Calculated properties

| Crystal | Space group | System | Method | Formation energy from the elements [eV/atom] | experiment |
|---|---|---|---|---|---|
| Dy2CdS4 | Fd-3m | - | r²SCAN | -1.96 | - |
| orthorhombic Mo₂DyCsO₈ | Pccm | non-spin-polarized | r²SCAN+rVV10 | -2.69 | - |
| tetragonal Co₂CaP₂ | I4/mmm | - | r²SCAN | -0.86 | - |
| triclinic Al₈Mg₈PO₈N₇ | P1 | - | HSE | -1.98 | - |
| MgCdSeS | Pca21 | - | HSE | -1.14 | - |
| rhombohedral VMg₄O₅ | R3̄m | - | r²SCAN+rVV10 | -2.88 | - |
| trigonal FeMn₄Ge₃ | P3̄1m | - | r²SCAN | -0.18 | - |
| 2H-Ag | - | - | r²SCAN | 0.00 | - |
| triclinic Al₈Ga₇AgSb₁₆ | P1 | - | HSEsol | -0.18 | - |
| LaNiIn | P-62m | - | r²SCAN | -0.50 | - |
| monoclinic Zn₆Ba₃Si₄TeO₂₀ | C2/m | - | r²SCAN | -2.45 | - |
| orthorhombic PdNbTe₅ | Cmcm | - | r²SCAN+rVV10 | -0.41 | - |
| orthorhombic Zr₂HfC₂ | Fddd | - | r²SCAN | -0.90 | - |
| tetragonal Mo₂NbO₆ | P4₂/mnm | - | r²SCAN | -2.30 | - |
| orthorhombic SnO | Cmce | - | HSE06+D3 | -1.13 | SnO (P4/nmm): formation enthalpy = -285.8 kJ/mol (298 K, Barin thermochemical tables) |
| eta-Co₃Mo₃N | - | - | r²SCANh | -0.09 | - |